- silicon dioxide (SiO2) (space group Cc, no. 9): MACE-MPA-0 (machine-learned potential) volume 15.8 Å^3/atom; vs observed: volume 14.74 Å³/atom (diffraction)